Computed values

monoclinic zirconium iridium palladium phosphide (Zr₄IrPdP₂) in Pm
functional: OFR2
electronic density of states near the Fermi level (within about 0.2 eV): 0.608 states/eV per atom

orthorhombic niobium oxide tribromide in Aem2
functional: r²SCAN
remark: doubtful
hole effective mass mh* harmonically averaged over directions: 1.824 m_0

tetragonal In₅GaP₂As₄ in P4mm
functional: r²SCAN
electronic density of states near the Fermi level (within about 0.4 eV): 0.456 states/eV per atom

monoclinic hexaindium heptasulfide in P2₁/m, +1.5% biaxial strain in the (001) plane
functional: r²SCAN
average volume per atom: 23.8 Å³/atom
experiment: unstrained In6S7 (P21/m): volume = 22.86 Å³/atom (diffraction)

tetragonal V-Fe-Ni compound VFe₂Ni₅ in I4/mmm
functional: PET-OMat-S (machine-learned potential)
lowest ω_opt(Γ) (< 0 if imaginary): 119.5 1/cm

tetragonal Mg-Rh-Cu compound Mg₅RhCu in P4/mmm
functional: HSE
incompressibility: 57 GPa

CaK2I4 in C2/m
functional: r²SCAN
Debye temperature ΘD from the average sound velocity: 136.6 K

In3Ga3Se4Te2 in Cm
functional: r²SCAN+D3(BJ)
a-axis lattice constant: 17.01 angstrom
unit cell dimension b: 3.997 angstrom
unit cell dimension c: 12.43 angstrom
density ρ: 5.352 g/cm^3
⟨dNN⟩: 2.548 angstrom
β (conventional cell): 124.3 deg

monoclinic strontium bismuth niobium oxide (Sr₂BiNbO₆) in C2/m, on the lattice of Ba2BiNbO6
functional: MACE-MPA-0 (machine-learned potential)
arithmetic mean of the Voigt and Reuss shear moduli: 36.65 GPa
isotropic Young's modulus in the Voigt–Reuss–Hill (VRH) scheme: 97.69 GPa
νH: 0.333
longitudinal sound speed in the polycrystalline material: 5.024 km/s
transverse acoustic velocity vT in polycrystalline form: 2.514 km/s
Debye temperature ΘD from the average sound velocity: 330.4 K

ZrRuIr2 in P4/mmm
functional: GGA-PBEsol
remark: without LO-TO splitting
ω_max(Γ): 225 1/cm

tetragonal ZnSc₂GeN₄ in I4̄2m, on the lattice of ZnIn2GeN4
functional: MACE-MPA-0+D3(BJ) (machine-learned potential)
elastic tensor component C44: 42.33 GPa
νH: 0.328
longitudinal sound speed in the polycrystalline material: 6.128 km/s
transverse acoustic velocity vT in polycrystalline form: 3.101 km/s
Debye temperature ΘD from the average sound velocity: 435.3 K

orthorhombic Zr-Ta-Mo compound ZrTa₄Mo in Amm2, -1.5% biaxial strain in the (010) plane
functional: GGA-PBEsol
average volume per atom: 17.6 Å³/atom

L12 Ni₃Fe, +4.5% biaxial strain in the (111) plane, other dimensions held
functional: GGA-PBEsol
magnetic moment: 1.21 μ_B/atom
experiment: unstrained Ni3Fe (Cu3Au type, Pm-3m): saturation moment per atom = 1.2 μB (ordered, approximate)

tetragonal tantalum germanide (Ta₃Ge) in I4̄
functional: r²SCAN
incompressibility: 211 GPa

trigonal manganese rhodium germanide (Mn₂Rh₃Ge) in P3̄m1, at 3 GPa
functional: GGA-PBEsol
magnetic moment: 1.49 μ_B/atom

trigonal BaFeGeO₆ in P312
functional: SevenNet-l3i5 (machine-learned potential)
incompressibility: 84 GPa

monoclinic magnesium mercury selenide (MgHg₃Se₄) in Pc, +2% uniaxial strain along [001]
functional: HSE12s
calculated energy gap: 0.65 eV

trigonal barium iridium rhodium oxide (BaIrRhO₆) in P312
functional: MACE-MPA-0 (machine-learned potential)
heat of formation: -1.43 eV atom⁻¹

cubic titanium silicide (Ti₃Si) in Fm3̄m
functional: LDA
calculated energy gap: 0.00 eV

monoclinic lithium gold bismuth selenide (LiAuBi₂Se₄) in P2/m
functional: BEEF-vdW
calculated energy gap: 0.00 eV

rhombohedral ZnAl₄As₄S in R3m
functional: GGA-PBEsol
low-frequency dielectric constant: 11.4

orthorhombic MnCd₇SeTe₇ in Pmm2
functional: SevenNet-0 (machine-learned potential)
lowest ω_opt(Γ) (< 0 if imaginary): 27.39 1/cm

tetragonal Rb-Cd-Bi compound RbCd₄Bi₃ in P4/mmm
functional: TPSS
electronic density of states near the Fermi level (within about 0.2 eV): 0.180 states/eV per atom

Ta6NiAs2 in P-62m
functional: SevenNet-l3i5 (machine-learned potential)
elastic tensor component C44: 53.40 GPa
νH: 0.394
longitudinal sound speed in the polycrystalline material: 4.252 km/s
transverse acoustic velocity vT in polycrystalline form: 1.778 km/s
Debye temperature ΘD from the average sound velocity: 234.3 K